DFT results

When tetragonal BaCaO6Ti2 (P4/mmm) (+2.25% uniaxial strain along [100]) is calculated with MACE-MPA-0 (machine-learned potential), the volume is 12.6 Å³ per atom. When rhombohedral ordered InP0.8As0.2 (R3m) (-3% biaxial strain in the (0001) plane) is calculated with GFN1-xTB (tight binding), the volume is 25.9 Å³ per atom. When orthorhombic AlCu6Sn (Pmm2) is calculated with DFT-PBEsol, the volume is 12.9 Å³ per atom. Experimentally, Nb2O5 (C2/c) has a volume of 11.91 Å³/atom (diffraction). We ran DFT-PBEsol on tetragonal Nb2O5 (I4/mmm) and found that its volume is 18.8 Å³ per atom.